Calculated properties

compound	space group	case	method	remark	result	experiment
MoZnTeO6	P2_12_12, no. 18	-	r2SCAN+D4	-	volume 13.2 A^3/atom	volume = 13.16 Å³/atom (293 K, diffraction)
ordered Mg0.5Hg0.5O	R-3m, no. 166	-	DFT-r2SCAN	-	bulk modulus 107 GPa	-
Ta2ErN4	Cmcm, no. 63	-	DFT-r2SCAN	4f moments left out	magnetization M 0.00 μ_B/atom	-
EuPr	P-6m2, no. 187	(0001)-oriented surface	DFT-r2SCAN	-	surface energy σ 0.65 J/m^2	-
In7YSe20	Cm, no. 8	(20-1)-oriented surface	r2SCAN+rVV10	-	surface energy σ 0.18 J/m^2	-
Ti4Mo2Si5	Ibam	(141) surface	DFT-r2SCAN	-	surface energy σ 2.32 J/m^2	-
Ba2VO9P2	C2/c, no. 15	-	r2SCAN+U	the magnetic order is undecided	largest site-resolved magnetic moment 0.71 Bohr magnetons; volume magnetization μ0M 0.05 T; energy by which FM order is favored over the best competing order 0.0 meV per magnetic atom	-
MnBF5	C2/c, no. 15	-	r2SCAN+U	-	calculated density 2.91 g/cm³; E_hull (compound itself excluded from the hull) 15 meV/atom	-
YAuPb	F-43m	-	DFT-r2SCAN	-	lowest E_f (antisite pair) 2.51 eV	-
Be8Si8BSb15	C2, no. 5	-	DFT-PBEsol	-	modulus of elasticity in shear 33 GPa; E-modulus 85 GPa	-
hexagonal Ga2S3	-	Ni_Ga	the study of a defect (r2SCAN, against HSE06's band edges)	-	E_form (mid-gap Fermi level, growth conditions favoring the defect) 0.60 eV	-
Ni5Sc	P6/mmm, no. 191	-	DFT-r2SCAN	-	ΔEf -0.26 eV/atom	-
ZnSc6Te2	P-62m, no. 189	-	DFT-r2SCAN	-	volume 22.3 A^3/atom	-
Bi2SiO5	Cmc2_1, no. 36	-	derived from HSE06, and from the study of self-trapping (r2SCAN, with the carrier's self-interaction removed), with any spin-orbit correction	-	calculated bandgap with any SOC correction, minus the depth of the hole polaron level 2.53 eV	-
ZnKAs	P6_3/mmc, no. 194	(0001)-oriented surface	RPBE	-	RPBE adsorption energy of H 0.73 eV	-
Cu3IrLa2	Pmmn, no. 59	-	DFT-r2SCAN	-	ΔEf -0.36 eV/atom	-
Rh5NiTa2	Pbam, no. 55	-	DFT-r2SCAN	-	magnetization M 0.00 μ_B/atom	-
ZnCd2O3	Cmc2_1, no. 36	-	DFT-HSE06	-	volume 14.7 A^3/atom	-
Zr3CuO	Cmcm	(010) surface	r2SCAN+rVV10	-	surface energy σ 1.86 J/m^2	-
Ba2P2S5	Pca21	-	DFT-HSE06	-	calculated VBM–CBM gap 2.33 eV	-
orthorhombic GeSe	-	-	DFT-HSE06	-	calculated VBM–CBM gap 1.38 eV	band gap = 1.13 eV (single crystal, room-temperature absorption)
MoGdO4F	P2_1/c, no. 14	-	r2SCAN+U	-	volume 14.5 A^3/atom	-
Cu4Zr3Ge6	I4/mmm, no. 139	H_i	DFT-r2SCAN	-	E_bind (single H interstitial) -0.63 eV; relaxation volume of one H interstitial 3.6 Å^3; H-induced change in net cell magnetic moment (one atom added) 0.00 Bohr magnetons	-
Zn23CdMg12O36	Cm, no. 8	-	r2SCANh	-	ΔEf -2.04 eV/atom	-